Calculated properties

Crystal  Space group  System  Functional  Remark  Result  experiment
HfGeO4 (hafnium germanate)  Pc, no. 7  -  HSE03  -  calculated E_gap 5.52 eV  -
MgO2Zn  P3m1, no. 156  under an applied pressure of 4 GPa  GGA-PBEsol  without LO-TO splitting  highest-frequency Γ mode without LO–TO splitting 564 cm⁻¹  -
Cl6LuSc  R3, no. 146  -  PET-OMat-S+D3(BJ) (machine-learned potential)  -  elastic constant C44 4.78 GPa  -
Cu2InSn  P4/mmm, no. 123  -  PET-OMat-S (machine-learned potential)  doubtful: it relaxed to a cell whose proportions differ from the given one's by over 8%  E_form 0.17 eV per atom  -
O6Pb2ScTa  Amm2, no. 38  [001] axis strained uniaxially by -0.5%  MACE-MPA-0 (machine-learned potential)  without LO-TO splitting  highest-frequency Γ mode without LO–TO splitting 708 cm⁻¹  unstrained O6Pb2ScTa (Fm-3m): highest zone-centre phonon 823 cm⁻¹ (single crystal, Raman scattering)
NaPb3  P4/mmm, no. 123  -  GGA-PBEsol  doubtful: the k-mesh, or the interpolation on it, may be too coarse  average nearest-neighbor distance 3.384 angstrom; cell parameter a 4.785 angstrom; lattice parameter c 4.974 angstrom  -
GePbCSn  R3m  -  r2SCAN+rVV10  -  mean density of states in a window of roughly ±0.2 eV centred on EF 0.190 states/eV per atom; average electron speed at the Fermi level 4.822 10⁵ m/s  -
Ti2NbN3  Pmmn  -  DFT-LDA  doubtful: it includes the strain energy of another functional's geometry  E_form -1.92 eV per atom  -
Ag5NiSn2  Pmm2  +0.8% uniaxial strain along [001]  DFT-LDA  -  calculated E_gap 0.00 eV  -
Cd3S4Zn  Cm, no. 8  [001] axis strained uniaxially by +1%  PET-OMat-S (machine-learned potential)  -  elastic strain energy 0.424 meV/atom; uniaxial normal stress (compression negative) 0.558 GPa  -
BiLa2O6Sc  Fm-3m, no. 225  -  HSEsol  -  calculated direct band gap 1.927 eV  -
double perovskite barium magnesium tungstate  Fm-3m, no. 225  +0.8% isotropic strain within the (001) plane  GGA-PBEsol  -  elastic strain energy 1.072 meV/atom; average in-plane stress (σxx + σyy)/2 (tensile > 0) 1.840 GPa  -
Nb2Se3Te  P3m1, no. 156  +2% equibiaxial strain in (0001), other strain components zero  PBE+D3(BJ)  -  mean density of states in a window of roughly ±0.2 eV centred on EF 0.950 states/eV per atom; elastic strain energy 8.965 meV/atom; average in-plane stress (σxx + σyy)/2 (tensile > 0) 3.324 GPa  -
Au4FN  P-43m, no. 215  under an applied pressure of 5 GPa  PW91  -  wavenumber of the lowest-lying optical phonon at the Brillouin zone centre (negative if imaginary) 22.06 cm⁻¹  -
Mo3Se8Ta  Imm2, no. 44  +0.5% isotropic strain within the (010) plane  PBE+D3(BJ)  -  calculated E_gap 0.00 eV  -
Zn2GeSiN4  P21  +6.75% shear strain between [001] and [010]  GLLB-SC  -  calculated direct band gap 4.035 eV  -
NbO6Si2  C222, no. 21  -  RPBE  -  calculated E_gap 0.00 eV  -
Ir2TiZn  Fm-3m, no. 225  -2.4% equibiaxial strain in (111), other strain components zero  GGA-PBE  -  average nearest-neighbor distance 2.596 angstrom; shortest Ti–X distance (X in the first shell) 2.596 angstrom; longest Ti bond length in the first coordination shell 2.654 angstrom  -
GeSiW  Ibam, no. 72  [010] axis strained uniaxially by +1.2%  r2SCAN meta-GGA  -  volume per atom 14.4 Å^3/atom  -
LiPd2FeO4  C2/m  +2% biaxial strain in the (010) plane  GGA-PBE  -  longest O bond length in the first coordination shell 2.052 angstrom; lattice strain perpendicular to the (010) planes -1.267 %  -
C3Ge  P-6m2, no. 187  -  PET-OMat-S+D3(BJ) (machine-learned potential)  -  volume per atom 12.7 Å^3/atom  -
Ge3Sn3N8  P-6  -  DFT-LDA  -  electron band mass 0.15 m_0  -
HfTi3CN  Amm2  -2% uniaxial strain along [100]  GGA-PBE  -  mean density of states in a window of roughly ±0.2 eV centred on EF 0.565 states/eV per atom  -
Ge2SSe  -  atomically thin sheet, uniaxial strain εxx = +4%, x ∥ shortest lattice vector  CHGNet 0.3.0 (machine-learned potential)  doubtful: it relaxed to a cell whose proportions differ from the given one's by over 8%; without LO-TO splitting  highest-frequency Γ mode without LO–TO splitting 218 cm⁻¹  -
CoB  Cmcm  +2.4% uniaxial strain along [100]  r2SCAN meta-GGA  -  wavenumber of the lowest-lying optical phonon at the Brillouin zone centre (negative if imaginary) 180.7 cm⁻¹  -
SnO (tin monoxide)  Pmn21, no. 31  [001] axis strained uniaxially by +0.5%  PBE+D3(BJ)  without LO-TO splitting  highest-frequency Γ mode without LO–TO splitting 465 cm⁻¹  -
CsF6RbTi  P3m1, no. 156  -  PET-MAD-S 1.6 (machine-learned potential)  -  E_form -3.57 eV per atom  -
MoN3TiZr  P3m1, no. 156  -  PET-OMat-S (machine-learned potential)  -  elastic constant C44 169.9 GPa  -
MoSSe  P-6m2, no. 187  -  DFT-LDA  -  calculated direct band gap 0.877 eV  -
antifluorite Na2Se  Fm-3m  -  DFT-LDA  -  D_calc 2.816 g/cm³; average nearest-neighbor distance 2.882 angstrom; cell parameter a 6.655 angstrom; ⟨d⟩ from the Na site to its 4 NNs 2.882 angstrom  density 2.5 g/cm³, a = 6.823 Å (antifluorite)
θ-tantalum nitride  P-6m2, no. 187  -  r2SCAN meta-GGA  -  volume per atom 10.8 Å^3/atom  volume 10.78 Å³/atom (diffraction)
niccolite (nickel arsenide)  -  -  PET-OMat-S (machine-learned potential)  -  E_form -0.28 eV per atom  formation enthalpy -0.373 eV/atom (hexagonal, 298 K)